Simulation summary

[r2SCAN meta-GGA] ordered Cd0.5Zn0.5S0.5Se0.5 (space group P-4m2): calculated energy gap = 1.52 eV [observed: Cd0.5Zn0.5S0.5Se0.5 (wurtzite, P63mc): band gap = 2.45 eV (film, 300 K, optical transmission)]
[DD-r2SCANH] Sr5MgS6 (space group C2/m), +2.4% uniaxial strain along [010], other dimensions held: calculated minimum direct band gap = 4.842 eV
[HISS] A15 Mo3Al (space group Pm-3n): volume = 14.7 Å³/atom
[DFT (PBEsol)] Ca2RhPt3 (space group R-3m), +6.75% shear strain between [1-100] and [0001]: D(E) averaged from about 0.2 eV below to about 0.2 eV above E_F = 0.427 states/eV per atom, strain-induced change in total energy = 17.71 meV per atom, shear stress τ = 4.675 GPa